| compound | symmetry | system | functional | cell volume per atom [Å3/atom] | lab value |
|---|---|---|---|---|---|
| MnIrCo$_4$ | F$\bar{4}$3m, No. 216 | - | r2SCAN | 12.0 | - |
| Ag$_{10}$InSn | C2/m, No. 12 | - | PBEsol | 17.5 | - |
| ordered Mg$_{0.25}$Cd$_{0.5}$Zn$_{0.25}$Se | P3m1, No. 156 | - | r2SCAN | 26.7 | - |
| Sr$_4$Cd | Pm$\bar{3}$m, No. 221 | - | HSE06 | 54.9 | - |
| ZrTi3S8 | P1 | - | GFN1-xTB (tight binding) | 18.0 | - |
| ordered BaMgSe$_{0.5}$S$_{1.5}$ | Pmm2, No. 25 | - | PBEsol | 25.4 | - |
| Pb$_5$C$_4$Ge | I$\bar{4}$m2, No. 119 | - | PBEsol | 20.8 | - |
| AuGaTe$_2$ | I$\bar{4}$2d, No. 122 | +2.4% axial strain in the [110] direction | HSE06 | 30.3 | - |
| MgGePN | I212121 | - | PET-OMAD-S (machine-learned potential) | 16.1 | - |
| NbRh$_2$Hg | I4/mmm, No. 139 | (001) in-plane biaxial strain of -1% | SevenNet-l3i5 (machine-learned potential) | 16.5 | - |
| V$_2$GaC | P6$_3$/mmc, No. 194 | - | PBEsol | 11.6 | - |
| LuAl | Pm$\bar{3}$m, No. 221 | - | r2SCAN+SOC | 21.2 | - |
| MoNi$_2$Al | P4/mmm, No. 123 | - | PBEsol | 12.2 | - |
| Lu$_2$O$_2$Te | P$\bar{3}$m1, No. 164 | (10$\bar{1}$0) in-plane biaxial strain of +0.5% | r2SCAN | 17.9 | - |
| Rb$_3$RhH$_6$ | Fm$\bar{3}$m, No. 225 | - | PBEsol | 16.0 | - |
| Zr$_2$MoAu | Fm$\bar{3}$m, No. 225 | (001) in-plane biaxial strain of +3% | PET-OMat-S (machine-learned potential) | 19.7 | - |
| TiPt$_6$Pd | P4/mmm, No. 123 | (001) in-plane biaxial strain of +2% | EAM (force field) | 15.4 | - |
| Sb2GeO5 | Cmc21 | - | SG4 | 13.9 | - |
| ZnIn$_2$ | I4/mcm, No. 140 | - | r2SCAN | 22.1 | - |
| TiAl$_2$ | Cmmm, No. 65 | (100) in-plane biaxial strain of -3% | rev-vdW-DF2 | 15.2 | unstrained TiAl2 (Cmmm): volume = 16.09 Å³/atom (diffraction) |
| SrAg$_2$Ga | R$\bar{3}$m, No. 166 | +0.8% axial strain in the [1$\bar{1}$00] direction | r2SCAN | 24.5 | - |
| WC-type MoN | P$\bar{6}$m2, No. 187 | - | LDA | 9.7 | MoN (P63mc): volume = 10.01 Å³/atom (diffraction) |
| Ba$_4$GeP | P4/mmm, No. 123 | - | PBEsol | 38.2 | - |
| CaPdRuSiGe | C222$_1$, No. 20 | - | rMS-RPBEl | 17.6 | - |